Calculated properties

Crystal  Space group  Case  Method  Remark  Result  expt.
K4Sb2O5  Amm2  -  PBE  -  heat of formation -1.45 eV/atom  -
ReSTe  I-4m2  neutral missing S atom, 24-atom simulation cell, with respect to the elemental phases  PET-OMat-S+D3(BJ) (machine-learned potential)  -  energy of formation 3.72 eV  -
FeIn2S4  I41/amd  P substituting for S, 1 in 16  PBEsol  -  average DOS within approximately ±0.4 eV of the Fermi level 0.418 states/eV per atom; spin polarization near the Fermi level -60.69 %; total spin moment ms of the cell 16.62 μB; maximum local spin moment 3.115 μB  -
Si5C3  -  two-dimensional structure  CHGNet 0.3.0 (machine-learned potential)  doubtful: the cell and its end members may not have kept one structure  energy of mixing E_mix from carbon and silicon in the same sheet form 414.9 meV atom⁻¹  -
TiNbSiGe  Cm  Ta incorporated on the Ti sublattice, 1 out of 8  PBE  -  energy of substitution 0.71 eV  -
NbSSe  P3m1  two-dimensional structure, 1 ML  LDA  doubtful  electron work function 5.10 eV  -
HfZr2MoB8  Pmmm  -  PBEsol  -  average DOS within approximately ±0.4 eV of the Fermi level 0.241 states/eV per atom  -
Sr2HfTiO6  I4/m  -  PBE  -  minimum optical phonon frequency ω_min at the Γ point (imaginary modes negative) -40.13 cm⁻¹  -
strontium gold carbide (Sr2AuC)  -  (001)-oriented slab, roughly 10 Å in thickness, outermost Au sites occupied by As  PBEsol  -  average nearest-neighbor distance ⟨dNN⟩ 2.471 Å; distance between the outermost atomic planes 8.445 Å; distance from a substituent to the closest unsubstituted atom of the slab 2.539 Å  -
Mo2Te3S  Cm  two-dimensional structure, 2-layer  r2SCAN+rVV10  doubtful  VBM depth below vacuum 5.42 eV  -
ScInSi2O7  C2  Pb substituting for In, 1 in 4  B3LYP  -  calculated largest spacing between adjacent energy levels near the Fermi level 2.802 eV; calculated energy gap between occupied and unoccupied states 1.521 eV; total spin moment ms of the cell 1 μB; maximum local spin moment 0.172 μB  -
magnesium mercury sulfide (MgHg2S3)  P3m1  (11-20) facet, 6.2 Å thick layer  HSE06@PBE  -  VBM depth below vacuum 6.39 eV  -
zirconium molybdenum telluride (ZrMo3Te8)  Pm  In incorporated on the Mo sublattice (site 2 of 3), 1 out of 6  LDA  -  average DOS within approximately ±0.4 eV of the Fermi level 0.620 states/eV per atom  -
B31 rhodium monogermanide  -  -  PW91  -  average DOS within approximately ±0.2 eV of the Fermi level 0.498 states/eV per atom  -
3C-SiC  F-43m  N substituting for C, 1 in 16  PBEsol+D3  doubtful: it includes the strain energy of another functional's geometry  energy of substitution -0.84 eV  -
aluminum indium gallium antimonide (Al3InGa4Sb8)  P1  -  revPBE  doubtful: it includes the strain energy of another functional's geometry  ΔH_mix relative to InGaSb2 (Cm) and AlGaSb2 (Cm) 2.953 meV atom⁻¹  -
WMoSe3Te  P3m1  neutral W antisite on the Te site (next to 3 Mo), 36-atom simulation cell, with respect to the elemental phases  PBE  doubtful: it includes the strain energy of another functional's geometry  energy of formation 4.19 eV  -
Mo3WP4Br4  -  two-dimensional structure  PBE  -  average nearest-neighbor distance ⟨dNN⟩ 2.504 Å; distance between the outermost atomic planes 3.454 Å; unit cell dimension a 6.524 Å; mean bond length at the Mo site for 6-fold coordination 2.547 Å; mean bond length at the W site for 6-fold coordination 2.547 Å  -
magnesium zinc oxide (MgZn3O4)  Pm-3m  -  SevenNet-l3i5 (machine-learned potential)  -  atomic volume 10.1 Å^3/atom  -
Sn2S3Se  Ima2  neutral H interstitial, 24-atom simulation cell, with respect to the elemental phases  PBEsol  doubtful: it includes the strain energy of another functional's geometry  energy of formation 0.17 eV  -
indium aluminum antimonide (InAl3Sb4)  Pmm2  neutral In antisite on the Al site (site 2 of 2), 32-atom simulation cell, with respect to the elemental phases  MACE-MPA-0 (machine-learned potential)  -  energy of formation 0.14 eV  -
calcium lead tin antimonide (Ca2Pb3Sn2Sb)  P-4m2  -  PBE  -  atomic volume 29.2 Å^3/atom  -
zirconium(IV) telluride  P-3m1  two-dimensional structure, 1 ML  PBE  -  average DOS within approximately ±0.2 eV of the Fermi level 0.335 states/eV per atom  -
molybdenum tungsten selenide (MoWSe4)  P-3m1  neutral W antisite on the Mo site, supercell size: 36 atoms  HSE06@PBE  -  calculated largest spacing between adjacent energy levels near the Fermi level 1.377 eV; calculated energy gap between occupied and unoccupied states 1.377 eV  Mo0.5W0.5Se2 (monolayer, P63/mmc): optical gap 1.65 eV (monolayer, 12 K, photoluminescence)
iron nickel boride (Fe3NiB4)  Pmn2_1  -  PBEsol  -  unit cell dimension a 2.945 Å; unit cell dimension b 10.61 Å; lattice parameter c 3.949 Å; density 7.253 g/cm^3; average nearest-neighbor distance ⟨dNN⟩ 1.947 Å; mean bond length at the Ni site for 7-fold coordination 2.125 Å  -
HfSSe  P2_1/m  two-dimensional structure, 3-layer  r2SCAN+D3(BJ)  -  average nearest-neighbor distance ⟨dNN⟩ 2.572 Å; distance between the outermost atomic planes 15.40 Å; mean interlayer spacing ⟨d⟩ 6.117 Å  -
hafnium zirconium sulfide (HfZrS4)  P2/m  two-dimensional structure, 1 ML  HSE06@PBE  -  VBM depth below vacuum 6.91 eV  -
TiGeSi(010) surface  Imm2  7.0 Å thick layer  PBE  -  surface energy 1.56 J m⁻²  -
ZrTaIr2Si2  Pmn21  neutral Ir vacancy (site 2 of 2), 24-atom cell  r²SCAN  -  average DOS within approximately ±0.4 eV of the Fermi level 0.479 states/eV per atom  -
Pb4S3O  -  two-dimensional structure  PBEsol  -  average electron effective mass 1.27 mₑ  -
Hg3Zn3Se3Te2S  P31m  neutral native Hg interstitial, 36-atom simulation cell, with respect to the elemental phases  MACE-MPA-0 (machine-learned potential)  -  energy of formation 1.63 eV  -
MoAl5  P6322  (10-10) surface, 4.3 Å film  PBEsol  -  electron work function 4.46 eV  -